Computed values

Task: estimate the r2SCAN result for the (110) surface of ZnTiN2 (Pna21) (remark: may be polar).
Answer: surface energy 1.82 J/m2

Q: What does HSE06 give for Tl2Te3 (C2/c)?
A: The calculated smallest direct gap is 1.10 eV and the calculated band gap including spin-orbit coupling is 0.68 eV.
In the lab, it shows a band gap of 0.7 eV (single crystal, conductivity and Hall effect).

Q: What does r2SCAN, from the Fermi surface give for Pu2Ni3Si (P63/mmc)?
A: The mean plasma frequency is 1.60 eV.

Task: estimate the HSE06 result for Cu2GeTe2S (Cc).
Answer: calculated smallest direct gap 0.65 eV

Q: What does RPBE give for the (112) surface plane of ZrIn3 (I4/mmm)?
A: The hydrogen adsorption energy calculated with the RPBE functional is -0.07 eV, the E_ads of OH (RPBE) is -1.211 eV and the E_ads(H) − E_ads(OH) (RPBE) is 1.14 eV.

Task: estimate the r2SCAN result for NaBa4Al2B8O18Cl3 (P42nm).
Answer: bulk modulus B0 62 GPa

Task: estimate the r2SCAN result for PrAsTe (Pnma).
Answer: crystal density 6.79 g/cm3 and formation energy ΔEcp relative to the most competing phases -57 meV per atom

Task: estimate the r2SCAN result for the (001) surface plane of Hf2NbIn (P4/mmm) (remark: on the Hf side of (001), O next to Hf, H to Hf and Nb).
Answer: adsorption energy ΔE_ads of H2O dissociated into neighboring fragments, calculated with r2SCAN -2.73 eV